Simulation summary

LaGeTaO6 (P312, #149)
functional: evGW0 from r2SCAN
evGW0 direct band gap: 6.12 eV

BaIr2S4 (P21/m, #11)
functional: evGW0 from r2SCAN
evGW0 direct band gap: 2.18 eV

MgGeP2 (magnesium germanium phosphide) (I-42d, #122)
functional: evGW0 from r2SCAN
evGW0 direct band gap: 2.40 eV
measured: MgGeP2 (sphalerite, F-43m): band gap = 2.0 eV

BaGeF6 (barium hexafluorogermanate) (R-3m, #166)
functional: evGW0 from r2SCAN
evGW0 direct band gap: 11.71 eV

SO3 (sulfur trioxide) (R-3c, #167)
functional: evGW0 from r2SCAN
evGW0 direct band gap: 4.17 eV

ordered TiFe2Ge0.5Si0.5 (P4/mmm, #123)
functional: evGW0 from r2SCAN
evGW0 direct band gap: 0.73 eV

beta-thallium indium disulfide
functional: evGW0 from r2SCAN
evGW0 direct band gap: 2.71 eV
measured: smallest direct gap = 2.28 eV (monoclinic layered, 300 K, optical measurements)

Cd3SiO4F2 (Pnma, #62)
functional: evGW0 from r2SCAN
evGW0 direct band gap: 4.87 eV

GaTe (R3m)
functional: evGW0 from r2SCAN
evGW0 direct band gap: 1.84 eV
measured: GaTe (P63/mmc): smallest direct gap = 1.45 eV (film, optical transmission)

2H-tin disulfide (P-3m1, #164)
functional: evGW0 from r2SCAN
evGW0 direct band gap: 3.09 eV
measured: smallest direct gap = 2.88 eV (optical measurement)

CaMgAl4C4 (P-3m1, #164)
functional: evGW0 from r2SCAN
evGW0 direct band gap: 2.97 eV

SrB5C2N2H3 (Cmc21, #36)
functional: evGW0 from r2SCAN
evGW0 direct band gap: 3.15 eV

YVO4 (yttrium orthovanadate) (I41/amd, #141)
functional: evGW0 from r2SCAN
evGW0 direct band gap: 5.70 eV
measured: band gap = 3.7 eV (host lattice of activated phosphor)

AgZn2GaS4 (I-42m, #121)
functional: evGW0 from r2SCAN
evGW0 direct band gap: 3.05 eV

monoclinic lanthanum tantalate (P21/c, #14)
functional: evGW0 from r2SCAN
evGW0 direct band gap: 5.98 eV

WSi2N4 (P63/mmc, #194)
functional: evGW0 from r2SCAN
evGW0 direct band gap: 3.21 eV

CsAl3Sb2Te2 (I-4m2, #119)
functional: evGW0 from r2SCAN
evGW0 direct band gap: 2.38 eV

CsGaS2-mC16
functional: evGW0 from r2SCAN
evGW0 direct band gap: 5.44 eV

YScS3 (R3c)
functional: evGW0 from r2SCAN
evGW0 direct band gap: 3.98 eV

AlSi3C3N (P3m1, #156)
functional: evGW0 from r2SCAN
evGW0 direct band gap: 5.40 eV

Mg3Nb4O12F2 (C2/c, #15)
functional: evGW0 from r2SCAN
evGW0 direct band gap: 5.96 eV

Ca2NF (calcium nitride fluoride) (I41/amd, #141)
functional: evGW0 from r2SCAN
evGW0 direct band gap: 3.90 eV

B20 ruthenium monosilicide
functional: evGW0 from r2SCAN
evGW0 direct band gap: 0.60 eV
measured: band gap = 0.31 eV (activated resistivity)

BiAlS3 (Cm, #8)
functional: evGW0 from r2SCAN
evGW0 direct band gap: 3.40 eV

ordered Ga0.25Al0.75P (P3m1, #156)
functional: evGW0 from r2SCAN
evGW0 direct band gap: 3.11 eV

chalcopyrite-ordered GaSb0.5As0.5
functional: evGW0 from r2SCAN
evGW0 direct band gap: 1.15 eV
measured: GaSb0.5As0.5 (alloy, F-43m): band gap = 0.81 eV

In3(PO4)2 (I-43d)
functional: evGW0 from r2SCAN
evGW0 direct band gap: 5.62 eV

NaNbO3 (sodium niobate) (P212121, #19)
functional: evGW0 from r2SCAN
evGW0 direct band gap: 4.30 eV
measured: NaNbO3 (Pbcm): smallest direct gap = 4.45 eV (295 K, spectroscopic ellipsometry)

Zn3V2O8 (zinc orthovanadate) (Cmce, #64)
functional: evGW0 from r2SCAN
evGW0 direct band gap: 5.33 eV
measured: band gap = 2.96 eV (powder, UV-vis absorption edge with integrating sphere)

MgAlF5 (C2/c)
functional: evGW0 from r2SCAN
evGW0 direct band gap: 13.07 eV

BeGaB3O7 (C2221, #20)
functional: evGW0 from r2SCAN
evGW0 direct band gap: 8.17 eV

BaSiN2 (Cmce, #64)
functional: evGW0 from r2SCAN
evGW0 direct band gap: 4.94 eV
measured: optical gap = 4.1 eV (roughly, at an unstated temperature)